Calculated properties

Sn4ZrS4Se6 (P3m1, no. 156)
functional: rVV10
calculated Eg: 0.45 eV

YTiN (P4/nmm, no. 129)
functional: PBEsol+DMFT
calculated Eg: 0.00 eV

Ca8SnGeP2 (I4/mmm), at 1 GPa
functional: HSE
calculated Eg: 0.00 eV

NiCuTe (F-43m), at 15 GPa
functional: PBEsol+DMFT
calculated Eg: 0.00 eV

Ga4PAs2Sb (P-42m, no. 111), keeping the Al4PAs2Sb lattice
functional: r²SCAN
calculated Eg: 0.49 eV

ordered Mg0.5Zn0.5Ti (P4mm, no. 99), keeping the MgSc2Zn lattice
functional: HSEsol+SOC
calculated Eg: 0.00 eV

polar orthorhombic HfO2 (Pca21, no. 29), ε_[010] = -2%, uniaxial
functional: HLE16
calculated Eg: 4.44 eV
lab value: unstrained HfO2 (P21/c): band gap 5.9 eV

MgHg2SSe2 (Cmc21, no. 36)
functional: HISS
calculated Eg: 1.67 eV

Sr2CaPbTe4 (P2/m), +1.5% uniaxial strain along [001]
functional: GGA-PBEsol
calculated Eg: 1.89 eV

MgV2Br6 (C2/m, no. 12)
functional: r²SCAN+D3(BJ)
remark: not the ground state
calculated Eg: 2.24 eV

ScPd2Ga (P4/mmm, no. 123)
functional: HSE
calculated Eg: 0.00 eV

InAl2N3 (Imm2, no. 44)
functional: SOGGA11-X
calculated Eg: 4.88 eV

orthorhombic LaGaO3 (Pnma, no. 62), [001], [010] shear strain component = +3%
functional: HSE
calculated Eg: 5.41 eV
lab value: unstrained LaGaO3 (Pnma): band gap 4.4 eV

cristobalite-type BAsO4 (I-4)
functional: GGA-PBEsol
calculated Eg: 4.38 eV

HfRePtSe6 (P3m1, no. 156), keeping the HfZrPtSe6 lattice
functional: HSEsol
remark: doubtful: a missing or small moment may come from starting with too little spin, or none
calculated Eg: 0.00 eV

ordered MgS0.5Se0.5 (I-42d, no. 122)
functional: SG4
calculated Eg: 2.78 eV

HfZr3CN3 (Pmm2, no. 25)
functional: HSE
calculated Eg: 0.00 eV

ordered Ge0.125Si0.875 (P-4m2, no. 115)
functional: HSE
calculated Eg: 1.13 eV

MgZn3Ge4As8 (P1, no. 1)
functional: GGA-PBEsol
calculated Eg: 0.23 eV

LaF2I (R-3m, no. 166)
functional: HSE06+D3
calculated Eg: 4.79 eV

Hf2ZnN (R-3m, no. 166), +2.4% biaxial strain in (0001), no Poisson relaxation
functional: optB86b-vdW
calculated Eg: 0.00 eV

Bi2O2ClI (P4mm, no. 99)
functional: mBEEF
calculated Eg: 1.92 eV
lab value: Bi2O2ClI (alloy, P4/nmm): band gap 1.86 eV (optical absorption edge)

CoRhSi4 (P4/mmm, no. 123)
functional: HSEsol
calculated Eg: 0.00 eV

AlP (P42/mnm, no. 136), ε_[001] = -3%, uniaxial
functional: r²SCAN
calculated Eg: 2.11 eV
lab value: unstrained AlP (F-43m): band gap 2.45 eV (300 K, indirect absorption edge)